Computed values

| Formula | Space group | Functional | Remark | ω_max(Γ) [cm⁻¹] | experiment |
|---|---|---|---|---|---|
| antimony thiophosphate | P-1 | r2SCAN+D4 | without LO-TO splitting | 589 | - |
| BeGa2O4 | P2_1/m | r²SCAN | without LO-TO splitting | 861 | - |
| B2SO6 | I-42d | r²SCAN | without LO-TO splitting | 1278 | - |
| CsLiMoO4 | F-43m | r²SCAN | without LO-TO splitting | 962 | highest zone-centre phonon = 925 cm⁻¹ (single crystal, stimulated Raman scattering) |